Simulation summary

We ran PBEsol on ordered MgS0.125Se0.875 [P3m1, #156] and found that its ΔEf is -1.24 eV per atom.
When xenon [Fm-3m, #225] (at 4 GPa) is calculated with rVV10, the computed band gap Eg is 5.90 eV. Experimentally, Xe (solid) at ambient pressure has a band gap of 9.3 eV (direct).
We ran M06-SX on AlHf2Ni4Zn [P-3m1, #164] and found that its electronic density of states near the Fermi level (within about 0.2 eV) is 0.395 states/eV per atom.
We ran r²SCAN on B7NP6 [I-4m2, #119] (+1.5% biaxial strain in the (001) plane) and found that its atomic volume is 11.0 Å³ per atom.
When Co3IrNi2Ta2 [Cmmm, #65] is calculated with PBEsol, the min. optical phonon freq. at Γ (imag. as negative) is 120.8 1/cm.
When Hf2IrRhFe2Ga2 [P-4m2] is calculated with TPSS, the electronic density of states near the Fermi level (within about 0.2 eV) is 0.136 states/eV per atom.
When BaAl2SnO6 [P4/mmm] is calculated with r²SCAN, the lattice constant a is 3.801 Å, the c-axis lattice parameter is 7.379 Å, the ρ is 6.323 g/cm^3, the mean nearest-neighbour distance is 2.005 Å, the shortest bond length from O to its first coordination sphere is 1.778 Å and the largest O–ligand distance in the first coordination shell is 1.912 Å.
When 21R-silicon carbide (+4.5% shear strain between [1-100] and [11-20]) is calculated with r²SCAN, the electron effective mass is 0.43 m₀. In the lab, unstrained SiC (alpha, wurtzite, P63mc) shows an electron mass of 0.6 m_e (300 K).
We ran HISS on CuNi2Zr2 [C2/c, #15] and found that its atomic volume is 15.4 Å³ per atom.
We ran mTASK on As4BeCdSi2 [I-4, #82] (remark: doubtful) and found that its electron effective mass is 0.33 m₀.
We ran r²SCAN on AgScZn6 [Cmmm, #65] (P4/mmm order) and found that its electronic density of states near the Fermi level (within about 0.4 eV) is 0.291 states/eV per atom.
When AlCu3Ni3Pt [R3m, #160] is calculated with LDA (remark: doubtful: it includes the strain energy of another functional's geometry), the ΔEf is -0.16 eV per atom.
We ran MACE-MPA-0 (machine-learned potential) on In7P4Sb3 [R3m, #160] and found that its shear modulus (VRH average) is 19.17 GPa, its isotropic Young's modulus in the Voigt–Reuss–Hill (VRH) scheme is 51.06 GPa, its elastic modulus C11 is 82.70 GPa, its elastic modulus C12 is 37.35 GPa, its elastic modulus C13 is 32.93 GPa and its elastic modulus C33 is 84.24 GPa.
When Bi2STe2 [P2/m, #10] is calculated with r2SCAN+D3(BJ), the atomic volume is 32.1 Å³ per atom. Experimentally, Bi2STe2 (R-3m) has a volume of 32.29 Å³/atom (diffraction).
When CdMg3PbSeTe4 [Cm, #8] is calculated with MACE-MPA-0 (machine-learned potential), the shear modulus (VRH average) is 7.44 GPa, the isotropic Young's modulus in the Voigt–Reuss–Hill (VRH) scheme is 20.61 GPa, the Poisson's ratio (Hill) is 0.386, the longitudinal wave velocity of the polycrystalline aggregate is 2.971 km s⁻¹, the isotropic aggregate VS is 1.282 km s⁻¹ and the elastic-constant Debye temperature TD is 130.6 K.
When Ag2CdSiS3Te [Cm] (+2.4% biaxial strain in the (001) plane) is calculated with WC, the computed band gap Eg is 0.34 eV.